DFT results

At the r²SCAN level, orthorhombic Al19Ni5Y3 in Cmcm shows a ΔH_f of -0.53 eV atom⁻¹.
At the r²SCAN level, beta-europium(II) orthosilicate shows a ΔH_f of -3.23 eV atom⁻¹.
According to r2SCAN+U+rVV10, ZnAu2O4 in I41/amd has a ΔH_f of -0.56 eV atom⁻¹.
At the HSE level, monoclinic iron(III) arsenate shows a ΔH_f of -1.47 eV atom⁻¹. In the lab, FeAsO4 (P21/c) shows a formation enthalpy of -899 kJ/mol (298.15 K, calorimetry).
According to r2SCAN+rVV10, triclinic PtBi7Sb24S48 in P1 has a ΔH_f of -0.31 eV atom⁻¹.
According to r2SCAN+rVV10, tetragonal LaSF (lanthanum sulfofluoride) in P4/nmm has a ΔH_f of -3.50 eV atom⁻¹.
According to r²SCAN, orthorhombic PtHf44B90 in Cmmm has a ΔH_f of -1.03 eV atom⁻¹.
At the HSE level, bastnäsite-(Y) (yttrium fluoride carbonate) shows a ΔH_f of -2.80 eV atom⁻¹.
At the r²SCAN level, tetragonal Ag2PdY in I4/mmm shows a ΔH_f of -0.48 eV atom⁻¹.
At the optB86b-vdW level, monoclinic PdSeO3 (palladium(II) selenite) in P2_1/m shows a ΔH_f of -0.68 eV atom⁻¹.
According to r²SCAN, orthorhombic PtMo5Ta6 in Immm has a ΔH_f of -0.31 eV atom⁻¹.
At the r²SCAN level, orthorhombic MnAlGe (manganese aluminum germanide) in Imm2 shows a ΔH_f of -0.07 eV atom⁻¹.